Computed values

At the r2SCAN-L level, C14 TiCr2 (No. 194) (under biaxial strain of -0.75% in the (10-10) plane) shows a density of states within about 0.4 eV of the Fermi level of 0.758 states/eV per atom. According to BEEF-vdW, RbCuSi2 (rubidium copper silicide) (No. 131) has a computed band gap of 0.8 eV. At the HSE06 level, Cs2InF5 (cesium indium fluoride) (No. 123) (under biaxial strain of +1.5% in the (001) plane) shows a computed smallest direct gap of 7.016 eV. At the PBEsol level, Mg4ZrAg5 intermetallic (No. 123) (under biaxial strain of +1% in the (110) plane) shows a density of states within about 0.2 eV of the Fermi level of 0.472 states/eV per atom, an energy relative to the unstrained cell of 1.576 meV/atom and a mean in-plane stress, positive in tension of 1.386 GPa. At the vdW-DF2 level, SnGe3P4 (C2/m) (remark: doubtful: it includes the strain energy of another functional's geometry) shows a formation energy of 0.1 eV per atom. According to PET-OMat-S (machine-learned potential), ReCoGe (rhenium cobalt germanide) (No. 189) (in the unit cell of MnCoGe) has an elastic constant C11 of 292.4 GPa, an elastic constant C12 of 161.2 GPa, an elastic constant C13 of 258.6 GPa, an elastic constant C33 of 266.4 GPa and an elastic constant C44 of 120.5 GPa. At the r²SCAN level, CdAs2 (cadmium diarsenide) (No. 98) (under biaxial strain of -1.6% in the (100) plane) shows a mean electron effective mass of 0.11 electron masses. When unstrained CdAs2 (I4122) is measured, the electron mass is 0.2 m_e. According to PBEsol, YMnFeGe2 (yttrium manganese iron germanide) (No. 119) (under biaxial strain of -0.75% in the (001) plane) has a strain normal to the (001) plane of 0.842 %. At the B3LYP level, BiSb3S2Se2Te2 (No. 8) shows a computed band gap of 0.5 eV. At the r²SCAN level, zinc-blende GaN (F-43m) shows a volume of 11 Å³ per atom. In experiments on GaN (P63mc), the volume is 11.52 Å³/atom (diffraction). According to PBEsol, MnAl3 intermetallic (No. 136) (under biaxial strain of -0.8% in the (001) plane) has a volume of 16 Å³ per atom. According to PBEsol, Cs2BiF6 (cesium bismuth fluoride) (No. 225) has a shear modulus (Hill average) of 4.85 GPa, a Young's modulus (Hill average) of 12.98 GPa, an elastic constant C11 of 19.85 GPa, an elastic constant C12 of 9.99 GPa, an elastic constant C44 of 4.80 GPa and a Poisson's ratio (Hill average) of 0.337. According to r2SCANh, K2FeSe2 (potassium iron selenide) (No. 72) has a largest spin moment on one atom of 3.470 μB. According to HSE06, USn3 intermetallic (No. 123) (under biaxial strain of +1.5% in the (110) plane) has a computed band gap of 0.0 eV. Experiment gives unstrained USn3 (Pm-3m) a band gap of 0 eV (a metal, no gap). According to SevenNet-0 (machine-learned potential), PbMn2SeTe2 (No. 156) (remark: not the ground state) has a bulk modulus of 37 GPa. According to r²SCAN, Fe12Si5 (R32) has a density of states within about 0.4 eV of the Fermi level of 0.542 states/eV per atom, a spin polarisation near the Fermi level of -52.09 % and a largest spin moment on one atom of 2.762 μB. According to HSEsol, TiVO4 (Pmc21) (on the lattice of NbVO4) (remark: doubtful) has a computed band gap of 2.5 eV. At the r2SCAN+SOC level, Ba2LaRuO6 (barium lanthanum ruthenium oxide) (No. 148) (uniaxial strain ∥ [0001]: +2%) shows a largest spin moment on one atom of 2.086 μB and a largest orbital moment on one atom, in size of 0.023 μB. Measurements on unstrained Ba2LaRuO6 (P-1) find an ordered moment of 1.96 μB (powder, for Ru, neutron diffraction). At the PBEsol level, Y2PdMn3Al4 (P-4m2) shows a bulk modulus of 86 GPa. According to PBEsol+D3(BJ), CsKSnF6 (cesium potassium tin fluoride) (No. 149) (remark: doubtful: it relaxed to a cell whose proportions differ from the given one's by over 8%) has a mean electron effective mass of 0.76 electron masses. At the SevenNet-l3i5 (machine-learned potential) level, Fe2NiRhGe8 (iron nickel rhodium germanide) (No. 71) shows a formation energy of -0.1 eV per atom. At the PBEsol level, Zr3Fe2Cu intermetallic (No. 123) shows a formation energy of -0.2 eV per atom. According to HSE06, Ti2Ag3 (I4/mmm) has a formation energy of 0.1 eV per atom. According to LDA, FePt2Ni intermetallic (No. 123) has a net magnetic moment of 1.1 μB per atom.